Calculated properties

DFT (r2SCAN) predicts that a (010)-oriented surface of yttrium copper antimonide (YCu2Sb2) (space group #63) (remark: perhaps lowered by a distortion) has a surface energy of 0.8 J/m². r2SCAN+rVV10 predicts that K3BiSe3 (space group P213) has a total magnetic moment per atom of 0.0 μ_B/atom. DFT (r2SCAN) predicts that a (101)-oriented surface of niobium iron phosphide (NbFeP) (space group #62) (no spin) has a surface energy of 2.6 J/m². DFT (r2SCAN) predicts that thallium scandium telluride (TlScTe2) (space group #166) has a density ρ of 6.57 g/cc, a ΔE vs. competing phases of -51 meV atom⁻¹ and a cohesive energy Ec of 3.75 eV/atom. DFT (r2SCAN) gives Gd3SnO (space group Pm-3m) an elongation of the Wulff shape of 1, a degree of flatness of the equilibrium particle shape of 1, a relative area of the most exposed facet family in the Wulff construction of 38 %, a mean specific surface energy of the Wulff polyhedron of 0.907 J/m², a formation energy of a 5-nanometer particle of -1.427 eV/atom and a sphericity (Wulff construction) of 0.96. r2SCANh predicts that MgCd7Ga8P8S8 (space group #1) has a total magnetic moment per atom of 0.0 μ_B/atom. r2SCAN+rVV10 gives BeGeAsP (010) (space group #9) a surface energy of 1.1 J/m². hybrid DFT (HSE06) predicts that Ag2HgGeTeS3 (space group #8) has a theoretical smallest valence-to-conduction band separation at the same k-point of 0.88 eV and a theoretical Eg^SOC of 0.80 eV. the study of a defect (r2SCAN, against HSE06's band edges) predicts that interstitial O in SrCa3Ti4O12 (space group Pm) has a defect formation energy at mid-gap under the most favorable growth conditions of 2.70 eV and an interstitial formation energy at mid-gap (elemental reference) of 1.60 eV. r2SCAN+rVV10 predicts that BeSiAsP (space group #9) has a cell volume per atom of 18 Å³/atom. DFT (r2SCAN) gives intermetallic Rh6AgGa5 (space group #65) a heat of formation of -0.6 eV/atom. hybrid DFT (HSE06) gives calcium zirconium titanium oxide (Ca4ZrTi3O12) (space group #2) a total magnetic moment per atom of 0.0 μ_B/atom. DFT (r2SCAN) gives barium magnesium fluoride (Ba6Mg7F26) (space group #71) a density ρ of 4.64 g/cc, a ΔE vs. competing phases of 1 meV atom⁻¹ and a cohesive energy Ec of 5.21 eV/atom. hybrid DFT (HSE06) gives silver gold tantalum oxide (Ag3AuTa12O32) (space group #16) a theoretical electronic band gap of 3.3 eV. DFT (r2SCAN) gives intermetallic CaLaCu3 (space group #63) a bulk modulus K of 52 GPa. hybrid DFT (HSE06) gives barium lanthanum oxide (Ba3La4O9) (space group #146) a heat of formation of -3.1 eV/atom. hybrid DFT (HSE06) gives Ag2InAlSe4 (space group I-4) a theoretical smallest valence-to-conduction band separation at the same k-point of 1.60 eV, a theoretical Eg^SOC of 1.54 eV, a density ρ of 5.28 g/cc and a ΔE vs. competing phases of 1 meV atom⁻¹. r2SCAN, against HSE06's band edges predicts that Cu replacing Be in magnesium beryllium tin phosphide (MgBeSn2P4) (space group #82) has a defect donor level below the conduction band edge of 1.83 eV, an acceptor CTL w.r.t. VBM of 0.57 eV, an ionisation energy of the defect's deepest level with respect to the closer band edge of 0.57 eV, a defect luminescence band maximum of 1.19 eV and a defect capture barrier Eb (classical) of 3.23 eV. DFT (r2SCAN) predicts that yttrium rhodium boride (YRh3B2) (space group #191) has a heat of formation of -0.8 eV/atom. DFT (r2SCAN) predicts that intermetallic Nb3Ga (space group #86) has a bulk modulus K of 172 GPa. As measured, Nb3Ga (Pm-3n) has a bulk modulus of 198 GPa (powder). DFT (r2SCAN) predicts that intermetallic Zr2Rh5Al (space group #55) has a bulk modulus K of 211 GPa. r2SCAN+rVV10 predicts that GaSe (gallium selenide) (space group #139) has a cell volume per atom of 20 Å³/atom. In experiments on GaSe (P63/mmc), the volume is 24.13 Å³/atom (diffraction). DFT (r2SCAN) predicts that tantalum niobium nitride (TaNbN) (space group #156) has a cell volume per atom of 14 Å³/atom. DFT-PBEsol gives Nb2CS MAX phase a density ρ of 7.14 g/cc, a ΔE vs. competing phases of -2 meV atom⁻¹ and an electronic density of states at the Fermi level N(EF) of 0.39 per eV per atom.